We ran r²SCAN, from the optical spectrum on lanthanum iridium arsenide (LaIrAs) (I41md, No. 109) and found that its free-carrier plasma frequency ωp is 3.05 eV.
We ran r²SCAN on zirconium nitride (ZrN2) (I4/mcm, No. 140) and found that its calculated E_gap is 0.00 eV.
We ran r²SCAN on W2TaKSi6N12 (P-62m, No. 189) and found that its net magnetic moment μ is 0.00 μB/atom.
When nitrosonium hexafluoroarsenate (Pa-3, No. 205) is calculated with HSE, the calculated E_gap is 5.02 eV.
We ran HSE on BeAg2SiO4 (P1, No. 1) and found that its calculated smallest direct gap is 2.82 eV.
When a (100) slab of tantalum oxynitride (Pca21, No. 29) is calculated with r²SCAN, the surface energy is 1.65 J m⁻².
When magnesium vanadium oxide (Mg4VO5) (I4/m, No. 87) is calculated with r²SCAN+U, the ρ is 3.99 g/cm³ and the formation energy ΔEcp relative to the most competing phases is 12 meV per atom.
When copper titanium selenide (Cu4TiSe4) (P-43m, No. 215) is calculated with HSE, the mean atomic volume is 20.2 Å³/atom.
When the Cd-In compound CdIn (Pm-3m, No. 221) (wavelength: 633, thickness: 10) is calculated with GGA-PBEsol, the colour coordinate b* is 0.0, the CIELAB chroma is 0.0, the flat-surface solar absorptance is 7 %, the daylight transmittance at a film thickness of 10 nm is 20 %, the width of the photon-energy range with indefinite permittivity is 0.00 eV and the polarization contrast in reflectance at 633 nm is 0 points.
We ran r²SCAN+U on delafossite CuFeO2 (R-3m) and found that its net magnetic moment μ is 0.00 μB/atom. As measured, it has a saturation moment per atom of 1.25 μB (delafossite, rhombohedral, powder, in a saturating field, 8 K, pulsed-field magnetization).
When the Ba-Zn-Sn compound Ba4Zn4Sn19 (I-43m, No. 217) is calculated with r²SCAN, the net magnetic moment μ is 0.00 μB/atom.
We ran HSE on CdTeSe (P213) and found that its calculated smallest direct gap is 1.42 eV.
We ran HSE on yttrium zirconium oxide (Y4Zr3O12) (P-1, No. 2) and found that its calculated smallest direct gap is 5.96 eV and its calculated band gap with SOC is 5.83 eV.
We ran r²SCAN on Y6LuSbSe7 (F-43m, No. 216) and found that its enthalpy of formation is -2.00 eV atom⁻¹.
When hafnium niobium carbide (HfNbC) (Pmn21, No. 31) is calculated with r²SCAN, the mean atomic volume is 15.2 Å³/atom.
We ran G₀W₀@r²SCAN (with r²SCAN's spin-orbit coupling added) on PtGeS (P213) and found that its calculated direct QP gap (G₀W₀+SOC) is 1.83 eV and its calculated energy difference between the lowest direct and fundamental quasiparticle gaps (G₀W₀ including spin–orbit coupling) is 0.30 eV.